At the mBJ level, 2H-WSSe shows a calculated max. energy gap near EF of 1.038 eV and a calculated HOMO-LUMO gap of 1.038 eV. Experiment gives WSSe (P3m1) an optical gap of 1.89 eV (film, 1 layer, 4 K, reflectance contrast and photoluminescence). According to HSE06, a magnesium-on-aluminum substitution (Mg_Al) (site 1 of 2) in InGaAl2N4 in Cm (doped with 25% magnesium) has a calculated max. energy gap near EF of 2.085 eV, a calculated HOMO-LUMO gap of 0.000 eV, a net spin magnetic moment per cell of 0.999 Bohr magnetons and a largest atomic spin magnetic moment of 0.325 Bohr magnetons. According to GGA-PBEsol, BaI2 in P-62m has a calculated max. energy gap near EF of 2.813 eV and a calculated HOMO-LUMO gap of 2.813 eV. According to HSE06@PBE, a tellurium-on-bromine substitution (Te_Br) in Cs2PdBr4 (cesium tetrabromopalladate) in P4/mmm (on 1 of 16 sublattice sites) (remark: doubtful) has a calculated max. energy gap near EF of 1.270 eV. At the LDA level, 6H-SiC in P63mc shows a calculated max. energy gap near EF of 1.973 eV and a calculated HOMO-LUMO gap of 1.973 eV. When it is measured, the band gap is 3.0 eV (6H, 300 K). According to r²SCAN, F substituting for O (3-fold site) in ZrGeO4 in F222 (under +1.5% of biaxial strain in the (110) plane (on the ordered crystal's own axes), 1 in 20) has a calculated max. energy gap near EF of 3.414 eV and a calculated HOMO-LUMO gap of 0.000 eV. According to PBE+D3, a neutral rubidium interstitial (Rb_i) in Rb2Ca2AsSb in P4mm (+1.5% biaxial strain in the (001) plane, 24-atom supercell) has a calculated max. energy gap near EF of 1.445 eV and a calculated HOMO-LUMO gap of 0.000 eV. At the HSE06@PBE level, a neutral oxygen interstitial (O_i) in YLuTa2O8 in C2 (supercell of 24 atoms) shows a calculated max. energy gap near EF of 5.606 eV and a calculated HOMO-LUMO gap of 5.606 eV. At the r²SCAN level, zinc-blende magnesium selenide in F-43m shows a calculated max. energy gap near EF of 3.338 eV and a calculated HOMO-LUMO gap of 3.338 eV. In experiments on MgSe (F-43m), the band gap is 4.05 eV (zinc blende, 300 K). According to LDA, a bromine-on-selenium substitution (Br_Se) in W2SSeTe2 in P3m1 (on 1 of 4 sublattice sites) has a calculated max. energy gap near EF of 0.302 eV and a calculated HOMO-LUMO gap of 0.000 eV. According to PBE+D3, GeSi3O8 in C2 has a calculated max. energy gap near EF of 5.049 eV and a calculated HOMO-LUMO gap of 5.049 eV. At the r²SCAN level, a neutral indium vacancy (V_In) in InGaAlN3 in Imm2 (supercell of 30 atoms) shows a calculated max. energy gap near EF of 0.648 eV and a calculated HOMO-LUMO gap of 0.394 eV. According to HSE06@PBE, a neutral Ta vacancy (site 1 of 2) in LaYTa2O8 in C2 (24-atom cell) has a calculated max. energy gap near EF of 3.422 eV, a calculated HOMO-LUMO gap of 2.173 eV, a net spin magnetic moment per cell of 1 Bohr magnetons and a largest atomic spin magnetic moment of 0.271 Bohr magnetons. At the HSEsol level, HfZr3O8 in I-42m shows a calculated max. energy gap near EF of 5.723 eV and a calculated HOMO-LUMO gap of 5.723 eV. At the HSE06 level, a neutral Te vacancy (next to 4 Zn) in CdZn2Te3 in P3m1 (24-atom cell) shows a calculated max. energy gap near EF of 1.831 eV and a calculated HOMO-LUMO gap of 1.831 eV. At the HSE06 level, Sc2YInAl2N6 in P1 shows a calculated max. energy gap near EF of 3.487 eV and a calculated HOMO-LUMO gap of 3.487 eV. According to GGA-PBEsol, Ga6InAlN8 in P-42m has a calculated max. energy gap near EF of 1.535 eV and a calculated HOMO-LUMO gap of 1.535 eV. At the r2SCAN+D3(BJ) level, an antimony-on-selenium substitution (Sb_Se) (site 1 of 2) in KNaLi2Se2 in P4mm (on 1 of 8 sublattice sites) shows a calculated max. energy gap near EF of 1.502 eV and a calculated HOMO-LUMO gap of 0.000 eV. According to HSE06, a neutral calcium vacancy (V_Ca) in CsCaH3 (caesium calcium hydride) in R-3m (-1% biaxial strain in the (111) plane of the ordered structure, 45-atom supercell) has a calculated max. energy gap near EF of 3.557 eV, a calculated HOMO-LUMO gap of 0.083 eV, a net spin magnetic moment per cell of 2 Bohr magnetons and a largest atomic spin magnetic moment of 0.124 Bohr magnetons. At the r2SCAN+D4 level, a bromine-on-oxygen substitution (Br_O) (site 3 of 8) in Mg3In2SiO8 in P1 (on 1 of 16 sublattice sites) shows a calculated max. energy gap near EF of 1.957 eV and a calculated HOMO-LUMO gap of 0.000 eV. At the r²SCAN level, GaAlN2 in R-3m shows a calculated max. energy gap near EF of 2.655 eV and a calculated HOMO-LUMO gap of 2.655 eV. According to TPSS, YSc2In2N5 in R3m has a calculated max. energy gap near EF of 1.235 eV and a calculated HOMO-LUMO gap of 1.235 eV. At the PBEsol+D3(BJ) level, a neutral Cd-on-Sn antisite in stannite Cu2CdSnSe4 in I-42m (32-atom cell) shows a calculated max. energy gap near EF of 0.304 eV and a calculated HOMO-LUMO gap of 0.000 eV. Experiment gives undoped Cu2CdSnSe4 (I-42m) a band gap of 0.96 eV. According to GGA-PBE, a cadmium-on-indium substitution (Cd_In) (site 2 of 2) in In2Ga3AlP6 in Cm (doped with 25% cadmium) has a calculated max. energy gap near EF of 0.787 eV and a calculated HOMO-LUMO gap of 0.000 eV. At the HSE06@PBE level, GeSi2N4 in Pm shows a calculated max. energy gap near EF of 5.280 eV and a calculated HOMO-LUMO gap of 5.280 eV. According to HSE06@PBE, a neutral arsenic vacancy (V_As) (site 2 of 3) in Ga2Al3P2As3 in Cm (supercell of 30 atoms) has a calculated max. energy gap near EF of 1.012 eV, a calculated HOMO-LUMO gap of 0.477 eV, a net spin magnetic moment per cell of 1 Bohr magnetons and a largest atomic spin magnetic moment of 0.157 Bohr magnetons. At the rev-vdW-DF2 level, In substituting for Ge (next to 1 Ge and 3 Si) in Ge2Si3 in C2/m (1 in 12) shows a calculated max. energy gap near EF of 0.425 eV and a calculated HOMO-LUMO gap of 0.000 eV. According to GGA-PBEsol, pyrochlore Pb2Ta2O7 in Fd-3m has a calculated max. energy gap near EF of 1.620 eV and a calculated HOMO-LUMO gap of 1.620 eV. At the HSE06@PBE level, a neutral Mo-on-W antisite (site 3 of 3) in W3MoO12 in P4mm (32-atom cell) shows a calculated max. energy gap near EF of 1.792 eV and a calculated HOMO-LUMO gap of 1.792 eV. According to optB88-vdW, a neutral Cd vacancy in wurtzite CdS in P63mc (36-atom cell) (remark: doubtful: the moment doesn't fit the electron count, so bands are partly filled on this k-mesh) has a calculated max. energy gap near EF of 1.334 eV and a calculated HOMO-LUMO gap of 0.000 eV. When undoped CdS (wurtzite, P63mc) is measured, the band gap is 2.42 eV (at Γ). At the HSE03 level, Pd substituting for Li in LiAg3I4 in P-43m (1 in 4) shows a calculated max. energy gap near EF of 1.337 eV, a calculated HOMO-LUMO gap of 0.775 eV and a largest atomic spin magnetic moment of 0.633 Bohr magnetons. According to PBEsol+D3(BJ), a neutral rubidium-on-gold antisite defect (Rb_Au) in Rb3AuO2 in R-3c (supercell of 24 atoms) has a calculated max. energy gap near EF of 1.500 eV and a calculated HOMO-LUMO gap of 1.500 eV.